First-principles data

InGa4P3As2 (Cm) / GFN1-xTB (tight binding) / lowest q = 0 optical phonon frequency ν_opt (minus sign if imaginary) 54.38 1/cm
10H-SiC (P3m1), +2% uniaxial strain along [0001] / PBEsol / mean transverse strain ε_trans -0.174 %
Tl3AsSe2S (Cm), at 2 GPa / SevenNet-l3i5 (machine-learned potential) / mean atomic volume 27.3 Å³ per atom
Fe3Mo3ZrGe6 (Cmm2) / PET-OMat-S (machine-learned potential) (remark: not the ground state) / formation energy per atom -0.19 eV per atom
La2O3 (P6/mmm), +2% (0001) biaxial strain / PBEsol (remark: without LO-TO splitting) / highest optical phonon frequency at Γ 553 1/cm; vs experiment: unstrained La2O3 (P-3m1): highest zone-centre phonon 408 cm⁻¹ (single crystal, Raman spectroscopy)
perovskite SnBaO3, ε_[110] = +0.75%, uniaxial / rigid-ion Morse (force field) / energy relative to the unstrained structure 0.569 meV atom⁻¹ / uniaxial stress (tension positive) 1.726 GPa
Ge2HfN4 (R3m) / PBE / formation energy per atom -0.35 eV per atom
TiPbO2S (P4/mmm) / LDA / mean atomic volume 14.7 Å³ per atom
InTlSeTe (Ima2), +2% (010) biaxial strain, out-of-plane dimension fixed / PBE / calculated lowest direct bandgap 0.554 eV
In2GaP2As (P3m1) / PBEsol / unit-cell parameter a 4.101 Å / unit-cell parameter c 10.10 Å / ρ_calc 4.927 g/cc / mean distance to the closest neighbouring atom 2.470 Å
TiO2 (P3121), +0.75% uniaxial strain along [0001] / MACE-MPA-0 (machine-learned potential) / energy relative to the unstrained structure 0.151 meV atom⁻¹ / uniaxial stress (tension positive) 0.335 GPa
AuMnK4O5 (Cmcm) / r2SCAN / maximum local spin moment 3.600 μ_B